Simulation summary

r2SCAN+D3(BJ) run on ordered Sn0.5Ge1.5C (P3m1, trigonal) finished: N(E) within ~0.2 eV of EF = 0.116 states/eV per atom
DFT (LDA) run on lead telluride (PbTe) (P63/mmc, hexagonal), +2.4% (11-20) biaxial strain (remark: without LO-TO splitting) finished: highest optical phonon frequency at Γ = 107 cm-1 [experimental value: unstrained PbTe (Fm-3m): highest zone-centre phonon = 31.7 cm⁻¹ (a transverse optical mode, at 300 K)]
DFT-PBEsol run on intermetallic SrLaZnIn (F-43m, cubic) finished: formation energy = -0.3 eV per atom
DFT (LDA) run on strontium calcium mercury fluoride (SrCaHgF6) (Imm2, orthorhombic) finished: volume per atom = 14 Å3/atom
DFT (r2SCAN) run on ordered GaP0.8Sb0.2 (I-4m2, tetragonal), at the lattice parameters of Ga5As4Sb finished: frequency of the lowest Γ-point optical mode (negative values denote imaginary frequencies) = 60.13 cm-1
DFT (r2SCAN) run on calcium oxide (CaO2) (C2/c, monoclinic), -4.5% (001) biaxial strain finished: volume per atom = 12 Å3/atom
PET-OMat-S (machine-learned potential) run on Al4BAs3Sb2 (R3m, rhombohedral), at a pressure of 0.5 GPa finished: frequency of the lowest Γ-point optical mode (negative values denote imaginary frequencies) = 36.36 cm-1
DFT (LDA) run on strontium calcium titanium oxide (SrCaTi2O6) (R3, rhombohedral) finished: calculated Eg = 3.5 eV
r2SCAN+rVV10 run on B2 ScCo finished: net magnetic moment μ = 0.1 Bohr magnetons per atom
DFT (r2SCAN) run on Zr3C2 (P-3m1) (remark: without LO-TO splitting) finished: highest optical phonon frequency at Γ = 562 cm-1
DFT (r2SCAN) run on scandium indium zinc selenide (ScInZnSe3) (Cmcm, orthorhombic), +2% (010) biaxial strain (remark: without LO-TO splitting) finished: highest optical phonon frequency at Γ = 255 cm-1
DFT (r2SCAN) run on Ge6S2Te3Se (Cm, monoclinic) (remark: doubtful: it relaxed to a cell whose proportions differ from the given one's by over 8%) finished: electron band mass = 0.22 m0
hybrid DFT (HSE06) run on Mg2Zn2SnSiO8 (C2/m, monoclinic) (remark: doubtful) finished: mh* (harmonic average over directions) = 1.480 m0
PET-OMAD-S (machine-learned potential) run on vanadium aluminum carbide (V2AlC) (R-3m, rhombohedral) finished: elastic modulus C44 = 52.68 GPa, Poisson's ratio (Hill) = 0.301, longitudinal sound velocity vl (polycrystalline) = 7.249 km/s, polycrystalline transverse sound velocity = 3.867 km/s, elastic Debye temperature θD = 565.0 K [experimental value: V2AlC (211 MAX phase, P63/mmc): Poisson's ratio = 0.2, Debye temperature = 681 K (calorimetric); V2AlC (P63/mmc): longitudinal speed of sound = 7.989 km/s (polycrystal, ultrasonic speeds of sound), transverse speed of sound = 4.91 km/s (by ultrasonic pulse echo, on a polycrystal)]
vdW-DF3-opt1 run on strontium magnesium selenide (SrMgSe2) (R-3m, rhombohedral), +1% (0001) biaxial strain finished: strain energy per atom = 1.431 meV/atom, average in-plane stress (σxx + σyy)/2 (tensile > 0) = 0.962 GPa
PET-MAD-S 1.6 (machine-learned potential) run on AgCuIn (I4mm), -1.5% biaxial strain in the (100) plane (remark: without LO-TO splitting) finished: highest optical phonon frequency at Γ = 167 cm-1
r2SCANh run on ceria (CeO2) (Fm-3m), +4.5% shear strain between [001] and [110] finished: calculated Eg = 3.1 eV [experimental value: unstrained CeO2 (Fm-3m): band gap = 3.19 eV]
DFT (LDA) run on lithium gold telluride (LiAuTe) (F-43m, cubic) finished: N(E) within ~0.2 eV of EF = 0.063 states/eV per atom, Voigt–Reuss–Hill shear modulus = 21.14 GPa, Hill-averaged Young's modulus = 57.49 GPa, elastic modulus C11 = 84.78 GPa, elastic modulus C12 = 60.18 GPa, elastic modulus C44 = 30.38 GPa
r2SCAN+SOC run on intermetallic Au2AgZn (P4/mmm, tetragonal), at a pressure of 16 GPa finished: N(E) within ~0.2 eV of EF = 0.249 states/eV per atom, average Fermi velocity = 11.98 10⁵ m/s
PET-OMAD-S (machine-learned potential) run on hexagonal HfB2, uniaxially strained by +3% along [11-20], zero transverse strain (remark: without LO-TO splitting) finished: highest optical phonon frequency at Γ = 746 cm-1
r2SCAN+SOC run on intermetallic MgLaCu (P4/nmm, tetragonal) finished: N(E) within ~0.2 eV of EF = 0.677 states/eV per atom
optB88-vdW run on Hg4S3Se (I4/mmm) finished: formation energy = -0.1 eV per atom
DFT (r2SCAN) run on GaAl6P7 (I-4m2) (remark: without LO-TO splitting) finished: highest optical phonon frequency at Γ = 493 cm-1
LAK run on ZrAuAl (F-43m) finished: electron band mass = 0.48 m0